Simulation summary

formula & symmetry & theory & volume per atom [Å³ per atom] & expt. \\
\hline
SbTeI & C2/m & r2SCAN+rVV10 & 35.7 & volume 34.63 Å³/atom (diffraction) \\
hetaerolite (zinc manganite) & - & DFT-r2SCAN & 10.8 & volume 10.80 Å³/atom (diffraction) \\
rhenium monosilicide & P2$_{1}$3 & DFT-r2SCAN & 13.5 & volume 13.61 Å³/atom (diffraction) \\
BaCaFeN$_{2}$ & C2/m & DFT-r2SCAN & 19.7 & - \\
AcSeBr & P2$_{1}$/c & r2SCAN+rVV10 & 35.3 & - \\
InGa$_{2}$P$_{3}$ & Cc & r2SCAN+rVV10 & 21.7 & - \\
Ni$_{5}$Ir & C2/m & DFT-r2SCAN & 11.3 & - \\
TmMn$_{6}$Al$_{6}$ & Imm2 & DFT-r2SCAN & 15.4 & - \\
K2PtS2 & Immm & r2SCAN+rVV10 & 23.6 & volume 23.82 Å³/atom (diffraction) \\
Sb$_{2}$Te$_{2}$S & R$\bar{3}$m & HSE06+D3 & 27.6 & - \\
Sc$_{3}$Mg$_{4}$Al & Immm & DFT-r2SCAN & 22.0 & - \\
CsCu$_{3}$O$_{2}$ & P$\bar{3}$m1 & DFT-r2SCAN & 21.0 & volume 21.65 Å³/atom (diffraction) \\
Cu$_{4}$Al$_{7}$ & I4/mmm & DFT-r2SCAN & 14.0 & - \\
Sc$_{4}$Mg$_{3}$Fe & Im$\bar{3}$m & DFT-r2SCAN & 21.7 & - \\
Sr5Nb4O15 & P-3c1 & r2SCAN+rVV10 & 13.2 & volume 13.30 Å³/atom (293 K, diffraction) \\
Al$_{2}$SiTe & Pna2$_{1}$ & DFT-r2SCAN & 26.4 & - \\